First-principles data

crystal; space group; system; functional; remark; result; measured
GeSi2C2Sn (11-20); P3m1, no. 156; 7.1 Å film; PBE+D3; -; conduction band minimum below the vacuum level 4.12 eV; -
PdPtSi2 (010); Pmc21, no. 26; 6.1 Å film; LDA; -; workfunction 5.22 eV; -
Pb2Rh; I4/mcm, no. 140; -; PET-OMAD-S (machine-learned potential); -; mean atomic volume 21.6 Å³ per atom; volume = 21.64 Å³/atom (diffraction)
GaScY2N4 (010); Cm, no. 8; 4.9 Å film; PBEsol; -; "average nearest-neighbor distance ⟨dNN⟩ 2.090 Å; distance between the top and bottom atomic planes of the slab 3.267 Å; minimum atomic pair distance r_min 1.916 Å"; -
CoAg; P4/nmm; -; PBE; -; "density of states within about 0.2 eV of the Fermi energy 0.741 states/eV per atom; average electron speed at the Fermi level 3.923 10⁵ m/s; spin polarisation near the Fermi level -57.36 %; maximum site-projected spin moment 1.661 Bohr magnetons"; -
VBrCl; Cm, no. 8; -; optB88-vdW; -; maximum site-projected spin moment 2.564 Bohr magnetons; -
CaMnSi; P4/nmm; -; LDA; -; magnetic moment 0.59 μB per atom; -
15R-SiC; -; phosphorus substitutional on silicon (site 1 of 5), 1 in 20; PBEsol; -; "theoretical widest DOS gap near the Fermi level EF 1.678 eV; theoretical highest occupied to lowest unoccupied eigenvalue gap 0.000 eV"; undoped SiC (15R, R3m): band gap = 3.0 eV (indirect)
NiPS4; C2/m; sheet, 1 layer; r²SCAN+rVV10; -; workfunction 5.83 eV; -
Mg2Ga3AlO8; Imm2; neutral Ga vacancy (6-fold site), 28-atom cell; PW91; -; "net spin magnetic moment per cell 3 Bohr magnetons; maximum site-projected spin moment 0.461 Bohr magnetons"; -
NbTaSc2O8; P2, no. 3; -; SevenNet-l3i5 (machine-learned potential); -; enthalpy of formation -3.10 eV/atom; -
ZrB12 (001); Fm-3m, no. 225; 11.1 Å film; r2SCAN; -; workfunction 5.32 eV; -
ZrHf2S4Te2; C2/m, no. 12; two-dimensional crystal, 2 layers; PBE+D3(BJ); -; VBM depth below vacuum 5.39 eV; -
VNb2CN2 (001); I4/mmm, no. 139; 20.0 Å film; r2SCAN; doubtful; γ_surf 0.61 J m⁻²; -
WMo3Te8; Pmm2; -; PBEsol; -; "theoretical widest DOS gap near the Fermi level EF 0.721 eV; theoretical highest occupied to lowest unoccupied eigenvalue gap 0.721 eV"; -
Al3PAsSb; Cm; (010) surface, 6.1 Å film; r2SCAN; -; theoretical electronic band gap 0.41 eV; -
Sc2AlInN4; Pmmm; -; PBE; -; mean atomic volume 11.3 Å³ per atom; -
face-centered cubic Sn; -; neutral oxygen at an interstitial site, 27-atom cell; r2SCAN; doubtful; density of states within about 0.4 eV of the Fermi energy 0.535 states/eV per atom; -
AlIn2As3 (100); I-4m2, no. 119; 6.3 Å film; HSE06@PBE; -; theoretical electronic band gap 0.93 eV; -
Nb; Im-3m, no. 229; -; PBEsol; -; density of states within about 0.4 eV of the Fermi energy 1.339 states/eV per atom; -
Sb4SeTe5; P-1, no. 2; neutral selenium-on-tellurium antisite defect (site 1 of 3), 30-atom cell; rev-vdW-DF2; -; "average outward breathing displacement of the defect's nearest neighbours -0.050 Å; maximum host-atom displacement 0.064 Å"; -
PtRuGeSi (001); P21, no. 4; 14.8 Å film; r2SCAN; -; γ_surf 1.62 J m⁻²; -
BiSb3Te6; Cm, no. 8; two-dimensional crystal, 1 layer; PBE+D3(BJ); -; VBM depth below vacuum 5.00 eV; -
GaAlN2; R3m; (11-20) surface, 4.7 Å film; r2SCAN; -; γ_surf 2.35 J m⁻²; -